DFT results

[r²SCAN+rVV10] Zn2SnO4 (space group P4122): bulk modulus = 169 GPa; vs expt.: Zn2SnO4 (inverse cubic spinel, Fd-3m): bulk modulus = 150 GPa (300 K, high-pressure synchrotron powder XRD)
[DFT (r2SCAN)] Nb6Fe7 mu phase: bulk modulus = 175 GPa
[DFT (r2SCAN)] orthorhombic ordered Hf0.5Zr4.5In (space group Pmmm): bulk modulus = 97 GPa
[DFT (r2SCAN)] hexagonal Nb2Ni3Ga (space group P6_3/mmc): bulk modulus = 201 GPa
[DFT (r2SCAN)] orthorhombic Dy3CS2 (space group Immm): bulk modulus = 108 GPa
[DFT (r2SCAN)] Pm2Se3 (space group Pnma): bulk modulus = 69 GPa
[DFT (r2SCAN)] orthorhombic MnFe6Ge (space group Cmmm): bulk modulus = 147 GPa
[DFT (r2SCAN)] tetragonal Cu2MgSiS4 (space group I-42m): bulk modulus = 81 GPa